Calculated properties

| compound | symmetry | case | functional | remark | result | expt. |
|---|---|---|---|---|---|---|
| orthorhombic ZnBeSeTe | Pmm2 | -3% biaxial strain in the (010) plane | evGW@r²SCAN | - | calculated minimum direct energy gap 2.434 eV | - |
| tetragonal PbRaLi2Se4 | I-42m | - | HSE06 | - | E_f -1.17 eV per atom | - |
| wolframite-type WFeO4 | - | +2.25% biaxial strain in the (001) plane, other dimensions held | optB88-vdW | - | density of electronic states g(E) within roughly 0.4 eV on either side of the Fermi level 0.502 states/eV per atom; spin polarization P close to the Fermi level -99.77 %; largest single-site spin moment (m_max) 3.589 μB; strain energy Es 11.79 meV/atom; average in-plane stress (σxx + σyy)/2 (tensile > 0) 7.111 GPa | unstrained WFeO4 (P2/c): ordered moment = 4.75 μB (for Fe, 30 K, neutron powder diffraction) |
| trigonal In2PdAg2Co | P3m1 | - | PBEsol+DMFT | - | maximum PM-phase persistent d-shell moment 1.523 μB; maximum instantaneous local moment of a d shell 1.790 μB; quasiparticle mass enhancement 1/Z 5.177 | - |
| V2Se3 | C2/m | - | HSE06+D3(BJ) | doubtful: it includes the strain energy of another functional's geometry | E_f -0.78 eV per atom | - |
| HfTiV2Si4 | Pmmm | - | HSE06 | - | E_f -0.41 eV per atom | - |
| orthorhombic SnGa4Sb2Te | Fmm2 | +2.4% biaxial strain in the (001) plane | r²SCAN+D3(BJ) | - | strain energy Es 7.719 meV/atom; average in-plane stress (σxx + σyy)/2 (tensile > 0) 1.734 GPa | - |
| rhombohedral ordered Mg0.4Hg0.4Zn0.2Se | R3m | - | LMBJ | - | electron band mass 0.16 m₀ | - |
| trigonal NiPt2Ru3 | P3m1 | - | SevenNet-l3i5 (machine-learned potential) | - | average volume per atom 14.2 A^3/atom | - |
| Cs2CdZnF6 | Fm-3m | - | optB88-vdW | - | E_f -2.80 eV per atom | - |
| NiAgCu2 | P2/m | - | HSE12s | - | calculated VBM–CBM gap 0.00 eV | - |
| tetragonal ZnSr4 | I4/mmm | +2.4% biaxial strain in the (100) plane, other dimensions held | HSE06 | - | density of electronic states g(E) within roughly 0.2 eV on either side of the Fermi level 1.058 states/eV per atom; strain energy Es 5.942 meV/atom; average in-plane stress (σxx + σyy)/2 (tensile > 0) 0.790 GPa | - |
| TaMnRu6 | P4/mmm | - | r²SCAN | doubtful | average volume per atom 14.1 A^3/atom | - |
| HfPdFeGa | F-43m | - | PBEsol | not the ground state | lowest ω_opt(Γ) (< 0 if imaginary) 167.1 cm⁻¹ | - |
| monoclinic Cd2PbSeTe2 | Cm | - | PBEsol | - | average volume per atom 35.0 A^3/atom | - |
| monoclinic ordered Ta0.2Nb0.8Ru | P2/m | +2.4% uniaxial strain along [001] | PET-OMat-S (machine-learned potential) | - | strain energy Es 5.780 meV/atom; uniaxial tensile stress (negative in compression) 4.787 GPa | - |
| orthorhombic Al3In3PSb5 | Pmm2 | - | MS-PBEl | - | reflectivity R(λ = 589 nm) 70.83 %; RI at 589 nm 3.404; imaginary refractive index (193 nm) 2.395 | - |
| pyrochlore-type Sc2Si2O7 | - | +6.75% shear strain between [001] and [110] | PBEsol | - | calculated minimum direct energy gap 3.804 eV | - |
| tetragonal W5P4 | I4/m | - | PBEsol | - | density of electronic states g(E) within roughly 0.2 eV on either side of the Fermi level 0.332 states/eV per atom | - |
| tetragonal AlAg4Mg3 | I4/mmm | - | PET-MAD-S 1.6 (machine-learned potential) | - | E_f -0.20 eV per atom | - |
| Ba4Co | Pm-3m | - | PBEsol | - | bulk modulus K 14 GPa | - |
| HgMg4Se2Te3 | R3m | +1.6% uniaxial strain along [11-20], other dimensions held | MACE-MPA-0+D3(BJ) (machine-learned potential) | - | strain energy Es 1.620 meV/atom; uniaxial tensile stress (negative in compression) 1.042 GPa | - |
| monoclinic C6Cl4O2 | P21/c | +0.75% biaxial strain in the (001) plane | r²SCAN+D3(BJ) | - | average volume per atom 16.7 A^3/atom | unstrained C6Cl4O2 (P21/c): volume = 17.01 Å³/atom (100 K, diffraction) |
| Hf5Ga3 | P63/mcm | +0.8% biaxial strain in the (0001) plane | r²SCAN | - | out-of-plane strain normal to (0001) -0.465 % | - |
| Mg2LaZnAs3 | P63/mmc | on the lattice of Mg2LaZnP3 | HSE06 | - | average nearest-neighbor distance 2.573 Å; mean first-shell distance ⟨R⟩ for the As site 2.530 Å | - |
| 1T-SiTe2 | P-3m1 | +2.4% uniaxial strain along [1-100], other dimensions held | LDA | - | density of electronic states g(E) within roughly 0.2 eV on either side of the Fermi level 0.483 states/eV per atom; mean Fermi speed 5.163 10⁵ m/s; strain energy Es 4.298 meV/atom; uniaxial tensile stress (negative in compression) 1.858 GPa | - |
| orthorhombic Ni3VSe4 | Ima2 | - | PBEsol | - | average volume per atom 17.9 A^3/atom | - |
| Nb3HfO8 | Pmmm | - | PBEsol | - | density of electronic states g(E) within roughly 0.4 eV on either side of the Fermi level 0.455 states/eV per atom | - |
| tetragonal GaNiSe2 | P-4m2 | at 1.5 GPa | PET-OMat-S (machine-learned potential) | - | average volume per atom 21.2 A^3/atom | - |
| TiZrBi | P4/nmm | - | vdW-DF3-opt2 | - | density of electronic states g(E) within roughly 0.2 eV on either side of the Fermi level 1.390 states/eV per atom | - |
| orthorhombic GaB7N8 | Imm2 | - | vdW-DF-cx | - | calculated minimum direct energy gap 1.862 eV | - |
| trigonal SrGe2Te3 | P-3m1 | - | HSE06 | - | calculated VBM–CBM gap 1.59 eV | - |